Calculated properties

HSE06@PBE gives a sheet of Hf4Se3S5 (-1.2% biaxial strain in its plane) a theoretical smallest valence-to-conduction band gap at the same k-point of 1.326 eV.

PET-OMAD-S (machine-learned potential) predicts that B2 MgAg (Pm-3m) has a V/N of 18 Å3/atom. As measured, it has a volume of 16.85 Å³/atom (diffraction).

r2SCAN gives Ce3ZrO8 (#12) (at a pressure of 5 GPa) a V/N of 12 Å3/atom.

PBEsol predicts that Ba2LaAg5S6 (#12) (biaxially strained by -2.4% in the (001) plane) has a theoretical smallest valence-to-conduction band gap at the same k-point of 1.259 eV.

PBEsol gives VNbC2 (P4/mmm) (on the lattice of TaNbC2) an elastic Debye temperature θD of 770.6 K.

PBE gives zinc-blende CdTe (F-43m) (-1.2% biaxial strain in the (001) plane) a ΔE vs. the undeformed cell of 1.441 meV/atom and an average of the two in-plane principal stresses (tension taken as positive) of -0.465 GPa.

PBE gives Ga6P3As2Sb (#8) a hole effective mass mh* harmonically averaged over directions of 0.131 m_0.

PBE gives ZnPb4SSe4 (#107) a hole effective mass mh* harmonically averaged over directions of 0.268 m_0.

PBE gives NaFe2O3 (#164) (+1.5% strain along [1-100], no Poisson relaxation) (remark: not the ground state; doubtful) a D(E) averaged from about 0.2 eV below to about 0.2 eV above EF of 0.353 states/eV per atom and a spin polarization near the Fermi level of -98.18 %.

PW91 gives an ultrathin sheet of ZrTi2SnS8 (under an in-plane biaxial strain of +2%) a theoretical smallest valence-to-conduction band gap at the same k-point of 0.643 eV.

PBE+D3(BJ) gives copper monoselenide (#129) (biaxially strained by +1.6% in the (001) plane) a (001) out-of-plane strain of -1.414 %.

PBEsol gives CsRbNiF6 (F-43m) a lowest zone-center optical phonon frequency (negative if imaginary) of 63.15 cm^-1.